* ZnGaSbTe (space group R3m, rhombohedral): HSE06 computed least direct gap 1.31 eV
* Ca5Zn3Ga3 (space group Amm2, orthorhombic): r²SCAN+rVV10 volume 24.2 Å³ per atom
* Li6AgAlSn (space group P3m1, trigonal), non-spin-polarized: r²SCAN density 3.26 g/cm³, cohesive energy 2.43 eV/atom, states at Fermi level 0.322 per eV per atom
* Tl2CdAs2Te5 (space group P3m1, trigonal): HSE06 computed least direct gap 0.91 eV
* LaYSn6 (space group Fm-3m): r²SCAN density 7.28 g/cm³, energy above competing phases 46 meV/atom, cohesive energy 3.93 eV/atom, states at Fermi level 0.68 per eV per atom
* Y3Al2 (space group P4/mbm): PBEsol formation energy -0.33 eV per atom [experiment: Y3Al2 (P42/mnm): formation enthalpy = -234.4 kJ/mol (Calvet calorimetry)]
* SnICl (space group P21/m, monoclinic): G0W0 with spin-orbit coupling computed band gap 3.55 eV
* Na2BiCuBr6 (space group R3, rhombohedral): r²SCAN+rVV10 lowest optical vibration at Γ 40 cm⁻¹, highest vibration at Γ, with the longitudinal shift 206 cm⁻¹
* K4LiNb3O10 (space group P63mc, hexagonal): at 0 K, r²SCAN largest clamped Pockels coefficient r 6.67 pm/V, largest clamped n³r 34.0 pm/V, clamped n³r over the permittivity along the field in the best direction 4.27 pm/V
* Ag3O (space group P-3m1, trigonal): r²SCAN volume 14.9 Å³ per atom [experiment: Ag3O (P-31m): volume = 15.16 Å³/atom (diffraction)]
* ZnMo3S4 (space group P1, triclinic): r²SCAN net magnetic moment 0.00 μB per atom
* Al2Ge2O7 (space group C2/m, monoclinic): r²SCAN mean electron effective mass 0.43 electron masses